Simulation summary

KNa2Sb (space group Fm-3m), (110) surface, 10.9 Å film by GGA-PBEsol -> theoretical electronic band gap 0.49 eV; vs observed: KNa2Sb (cubic, AlCu2Mn type, Fm-3m): band gap 1.0 eV (p-type)
La$_8$As$_2$PNS$_3$ (space group C2/m) by GAM -> theoretical electronic band gap 0.00 eV
AlPrH$_6$ (space group R$\bar{3}$m), (11$\bar{2}$0) slab, 15.7 Å thick film by HSE06 -> theoretical electronic band gap 3.05 eV
RuCaO$_3$ (space group Pnma) by GGA-PBEsol -> theoretical electronic band gap 0.00 eV; vs observed: band gap 0 eV (a metal, no gap)
Zr6RuIn2 (space group P-62m) by BLYP -> theoretical electronic band gap 0.00 eV
Nb$_3$Ti (space group Fm$\bar{3}$m), (110) slab, 18.4 Å thick film by GGA-PBEsol -> theoretical electronic band gap 0.00 eV
MgCdZn2O4 (space group I-4m2) by LDA -> theoretical electronic band gap 0.19 eV
SiSbSe3 (space group R-3), sheet, 2 layers by HSE06+D3 -> theoretical electronic band gap 1.45 eV
SnPo (space group F-43m), (110) surface, 7.6 Å film by HSE06 -> theoretical electronic band gap 0.71 eV
In$_2$O$_3$ (space group R$\bar{3}$) by HSE03 -> theoretical electronic band gap 2.56 eV; vs observed: In2O3 (cubic bixbyite, Ia-3): band gap 2.7 eV (single crystal, photoemission)
Pt$_2$RhTi$_3$, (110)-oriented slab, ~8 Å thick ({110} of the parent tetragonal lattice), outermost Pt replaced by Pd by HISS -> theoretical electronic band gap 0.00 eV
Al$_3$Ga$_3$Sb$_2$PAs$_3$ (space group Cm) by HLE16 -> theoretical electronic band gap 1.23 eV
Zn$_2$HgS$_3$ (space group Fdd2) by PBEsol+D3(BJ) -> theoretical electronic band gap 0.96 eV
BaSbAs (space group P2$_1$/m), (010) slab, 8.5 Å thick film by HISS -> theoretical electronic band gap 0.00 eV
YScPt (space group P-62m) by HSE06 -> theoretical electronic band gap 0.00 eV
SnAg$_4$ (space group I4/m) by HSE06 -> theoretical electronic band gap 0.00 eV